DFT results

PBE0 predicts that a neutral Ti vacancy in TiSiO4 [F-43m] (24-atom cell) (remark: doubtful) has a calculated largest spacing between adjacent energy levels near the Fermi level of 3.875 eV. GGA-PBEsol predicts that CaCl2-type CaBr2 [Pnnm] has a calculated largest spacing between adjacent energy levels near the Fermi level of 4.501 eV and a calculated HOMO-LUMO gap of 4.501 eV. mBJ predicts that ordered Ge1.5Si1.5N4 [R-3m] has a calculated largest spacing between adjacent energy levels near the Fermi level of 2.967 eV and a calculated HOMO-LUMO gap of 2.967 eV. GGA-PBEsol gives a neutral Ge-on-Si antisite (site 2 of 4) in HfGeSi4N8 [Pm] (42-atom cell) a calculated largest spacing between adjacent energy levels near the Fermi level of 2.759 eV and a calculated HOMO-LUMO gap of 2.759 eV. HSE06 predicts that a neutral vacancy on the O sublattice in rh-In2O3 (calculated in a cell of 40 atoms) has a calculated largest spacing between adjacent energy levels near the Fermi level of 1.811 eV and a calculated HOMO-LUMO gap of 1.811 eV. Measurements on undoped In2O3 (corundum type, R-3c) find a band gap of 3.0 eV (approximate). HSE06 gives a neutral native Cd interstitial in Cd3Hg3STe5 [Cm] (calculated in a cell of 36 atoms) a calculated largest spacing between adjacent energy levels near the Fermi level of 0.917 eV and a calculated HOMO-LUMO gap of 0.917 eV. B3LYP gives substitutional Sb on the Se site (4-fold site) in K4SrSe2F2 [P4/mmm] (12.5% Sb-doped) (remark: doubtful) a calculated largest spacing between adjacent energy levels near the Fermi level of 1.577 eV. mBJ gives a neutral vacancy on the N sublattice (site 5 of 8) in Sn2HfGeSi2N8 [Pm] (calculated in a cell of 28 atoms) a calculated largest spacing between adjacent energy levels near the Fermi level of 0.968 eV and a calculated HOMO-LUMO gap of 0.000 eV. TPSS gives substitutional N on the O site (next to 1 Mg and 4 Zn) in Mg2ZnO3 [P-3m1] (16.7% N-doped) (remark: doubtful: the moment doesn't fit the electron count, so bands are partly filled on this k-mesh) a calculated largest spacing between adjacent energy levels near the Fermi level of 1.642 eV and a calculated HOMO-LUMO gap of 0.000 eV. HSEsol predicts that SnSi2C3 [Imm2] has a calculated largest spacing between adjacent energy levels near the Fermi level of 1.810 eV and a calculated HOMO-LUMO gap of 1.810 eV. HSE06@PBE predicts that S substituting for Se (site 2 of 3) in BiSb3Se3Te3 [Cm] (1 in 9) has a calculated largest spacing between adjacent energy levels near the Fermi level of 0.412 eV and a calculated HOMO-LUMO gap of 0.412 eV. r2SCAN+D3(BJ) predicts that substitutional Mg on the In site (next to 1 In and 3 S) in ordered In0.5Ga0.5S0.25Te0.75 [P3m1] (12.5% Mg-doped) (remark: doubtful: the moment doesn't fit the electron count, so bands are partly filled on this k-mesh) has a calculated largest spacing between adjacent energy levels near the Fermi level of 0.590 eV and a calculated HOMO-LUMO gap of 0.000 eV. GGA-PBE predicts that neutral O in an interstitial position in CsRbGeF6 [F-43m] (calculated in a cell of 36 atoms) has a calculated largest spacing between adjacent energy levels near the Fermi level of 3.494 eV and a calculated HOMO-LUMO gap of 3.494 eV. LDA gives YAl2N3 [Cmc21] a calculated largest spacing between adjacent energy levels near the Fermi level of 2.137 eV and a calculated HOMO-LUMO gap of 2.137 eV. GGA-PBEsol predicts that LaYO3 [P3m1] (biaxially strained by +2% in the (0001) plane) has a calculated largest spacing between adjacent energy levels near the Fermi level of 3.874 eV and a calculated HOMO-LUMO gap of 3.874 eV. r²SCAN predicts that Cd substituting for Ga (4-fold site) in GaAlO3 [Cm] (1 in 6) has a calculated largest spacing between adjacent energy levels near the Fermi level of 3.494 eV and a calculated HOMO-LUMO gap of 0.000 eV. In the lab, GaAlO3 (alloy, R-3c) shows a band gap of 6.45 eV (film, XPS energy-loss onset). HSE06@PBE gives Si2GeN4 [P21/m] a calculated largest spacing between adjacent energy levels near the Fermi level of 5.264 eV and a calculated HOMO-LUMO gap of 5.264 eV. GGA-PBE predicts that substitutional Hg on the In site in LaCu2InO4 [P-1] (on 1 of 4 sublattice sites) (remark: doubtful: it relaxed to a cell whose proportions differ from the given one's by over 8%) has a calculated largest spacing between adjacent energy levels near the Fermi level of 1.187 eV and a calculated HOMO-LUMO gap of 0.000 eV. r²SCAN predicts that Li4AgF5 [C2/m] has a calculated largest spacing between adjacent energy levels near the Fermi level of 3.271 eV and a calculated HOMO-LUMO gap of 3.271 eV. GGA-PBE predicts that Ba substituting for Sr in Sr2LaFeO6 [R-3] (1 in 6) has a calculated largest spacing between adjacent energy levels near the Fermi level of 0.606 eV and a calculated HOMO-LUMO gap of 0.606 eV. r²SCAN gives a neutral vacancy on the Zr sublattice (site 2 of 2) in ordered Hf0.25Zr0.75O2 [I-42m] (calculated in a cell of 24 atoms) a calculated largest spacing between adjacent energy levels near the Fermi level of 3.303 eV and a calculated HOMO-LUMO gap of 0.236 eV. HSE06@PBE predicts that Ga3AlO6 [Cm] has a calculated largest spacing between adjacent energy levels near the Fermi level of 4.200 eV and a calculated HOMO-LUMO gap of 4.200 eV. Experimentally, Al0.5Ga1.5O3 (alloy, monoclinic beta, C2/m) has a band gap of 5.15 eV (film, XPS energy loss onset). HSE06@PBE predicts that KCaCO3F [P-6m2] has a calculated largest spacing between adjacent energy levels near the Fermi level of 6.185 eV and a calculated HOMO-LUMO gap of 6.185 eV. GGA-PBE predicts that ordered In0.5Al0.5Sb [P3m1] (biaxially strained by -1.2% in the (0001) plane) has a calculated largest spacing between adjacent energy levels near the Fermi level of 0.223 eV and a calculated HOMO-LUMO gap of 0.223 eV.